DFT results

Q: What does r²SCAN give for In2CuAuS4 in I-4?
A: The volume per atom is 23 Å3/atom.

Task: estimate the optB88-vdW result for Cu3Au-type Pt3Zr.
Answer: volume per atom 17 Å3/atom
In experiments on Pt3Zr (Pm-3m), the volume is 15.88 Å³/atom (diffraction).

Task: estimate the r²SCAN result for MoHfGe in Pnma (under biaxial strain of +1.5% in the (100) plane).
Answer: volume per atom 17 Å3/atom

Task: estimate the rVV10 result for SnNi4Y in Cmmm.
Answer: volume per atom 16 Å3/atom